Simulation summary

| Crystal | Symmetry | Case | Functional | Result | measured |
|---|---|---|---|---|---|
| wurtzite BeO(10$\bar{1}$0) slab | P6$_3$mc | - | r2SCAN+rVV10 | ionization energy 7.37 eV | - |
| cubic SnCa$_6$SbO$_2$ | Fm$\bar{3}$m | - | r2SCAN | volume 22.1 Å³/atom | - |
| orthorhombic PbHfS$_3$ (lead hafnium sulfide) | Pnma | - | r2SCAN | volume 24.3 Å³/atom | volume 23.40 Å³/atom (diffraction) |
| GaSe grown at 800 °C (anion share 1) with Cd at a doping level of 10^17.55 cm⁻³ | - | - | r2SCAN | log10 of the holes per cm³ 17.14; log10 of the compensating charge per cm³ 13.44; log10 of the solubility per cm³ 17.68; supersaturation -0.0464 eV | - |
| Sr2Pb5O12 | C2/m | - | r2SCAN+rVV10 | volume 16.7 Å³/atom | - |
| monoclinic SrPaF$_7$ (strontium protactinium fluoride) | P2$_1$/m | - | r2SCAN | energy of formation -4.14 eV/atom | - |
| Si: silicon with 1 Al and 1 F added, in charge state +1, structure 80a440 | - | - | PBEsol | energy from the start 0.35 eV | - |
| C point defect in the Ga$_{32}$In$_4$N$_{36}$ host | - | - | HSE06 level and multiphonon plus radiative capture, with detailed balance | DLTS peak temperature 359 K | - |
| tetragonal MgGa$_2$Se$_4$ (magnesium gallium selenide) | I$\bar{4}$ | - | HSE06+D3 | volume 24.2 Å³/atom | - |
| cubic AcTe (actinium telluride) | Pm$\bar{3}$m | (1 1 0) face | PBE | surface energy 0.55 J/m2 | - |
| rhombohedral Mg$_3$TeO$_6$ | R3 | - | r2SCAN | density 4.65 g/cm³; energy above competing phases 10 meV/atom; cohesive energy 4.77 eV/atom | Mg3TeO6 (R-3): density 4.45 g/cm³ (single crystal, X-ray density, X-ray diffraction) |
| monoclinic Cu2GeS3 | Cc | - | HSE06+D3 | computed least direct gap 1.51 eV; density 4.59 g/cm³; energy above competing phases -30 meV/atom | band gap 1.59 eV (exciton photoluminescence), density 4.36 g/cm³ |
| CoCu2Al7 | P4/mnc | (101) surface | RPBE | adsorption energy of Cl by RPBE -1.59 eV; adsorption energy of OH by RPBE -1.39 eV; adsorption energy of Cl less that of OH by RPBE -0.20 eV | - |
| L21 SnPd$_2$Y(3 3 1) slab | - | - | r2SCAN+rVV10 | surface energy 1.45 J/m2 | - |
| ilmenite-type MgSnO3 | R-3 | - | r2SCAN+rVV10 | density 5.67 g/cm³; energy above competing phases 5 meV/atom; cohesive energy 5.14 eV/atom | - |
| Li2LaGaS4 | #121 | - | DD-r2SCANH with spin-orbit coupling | computed band gap 3.62 eV | - |
| triclinic Cr$_2$UO$_9$ (chromium uranium oxide) | P$\bar{1}$ | - | HSE06 | computed least direct gap 3.48 eV | - |
| 6R-TaSe$_2$ | - | - | optB86b-vdW | energy of formation -0.81 eV/atom | - |
| GaIn$_3$Sb$_4$ strained by −0.5% | - | - | HSE with spin-orbit coupling, exact exchange interpolated by composition | height of the lowest X or L valley 0.248 eV | - |
| cubic Mg$_6$Li$_6$Ge$_4$Se$_{13}$ | I$\bar{4}$3m | - | r2SCAN+rVV10 | net moment 0.00 μB/atom | - |
| tetragonal Tl$_5$OBr$_3$ | I4/mcm | - | HSE06 | computed band gap 1.51 eV | - |
| tetragonal intermetallic ThPd$_2$ | I4/mmm | - | r2SCAN | volume 21.5 Å³/atom | - |
| Sc$_2$CdS$_4$ thiospinel | - | - | r2SCAN+rVV10 | volume 22.1 Å³/atom | - |
| IrPtSnP | I4mm | - | r2SCAN | energy of formation -0.27 eV/atom | - |
| cubic intermetallic La$_2$LuMg(3 3 1) slab | Fm$\bar{3}$m | - | r2SCAN | surface energy 0.94 J/m2 | - |
| tetragonal CaLi$_2$SiO$_4$ | I$\bar{4}$2m | - | r2SCAN | computed least direct gap 6.72 eV | - |
| hexagonal intermetallic Y$_3$CuAg$_2$In$_3$ | P$\bar{6}$2m | - | PBEsol | volume 21.6 Å³/atom | - |
| rhombohedral K$_3$MnCrO$_8$ (potassium manganese chromium oxide) | R3m | - | r2SCAN+U | energy of formation -1.75 eV/atom | - |
| Lu3InTe5 | P21/m | (001) surface | r2SCAN+rVV10 | ionization energy 4.32 eV | - |
| monoclinic RaBaPt$_2$P$_2$ (radium barium platinum phosphide) | P2$_1$ | (1 0 0) face | r2SCAN | work function 2.43 eV | - |
| hexagonal KAuTe (potassium gold telluride) | P6$_3$/mmc | - | r2SCAN+rVV10 | density 6.64 g/cm³; energy above competing phases -46 meV/atom; cohesive energy 3.14 eV/atom; states at Fermi level 0.02 per eV per atom | - |
| Hf2SnSb3 | P-4m2 | - | r2SCAN+rVV10 | energy of formation -0.44 eV/atom | - |